| Compound | Space group | System | Functional | Atomic volume [Å^3/atom] | experiment |
|---|---|---|---|---|---|
| L12 Pt3Sn | Pm-3m | - | SCAN | 15.8 | volume 16.00 Å³/atom (diffraction) |
| Bi2Pb2O7 | Fd-3m | - | MACE-MPA-0 (machine-learned potential) | 15.1 | - |
| orthorhombic PdVTa$_4$ | Amm2 | - | MACE-MPA-0 (machine-learned potential) | 16.9 | - |
| hexagonal PbInSb | P6$_3$mc | -1.5% biaxial strain in the (0001) plane | GGA-PBEsol | 30.0 | - |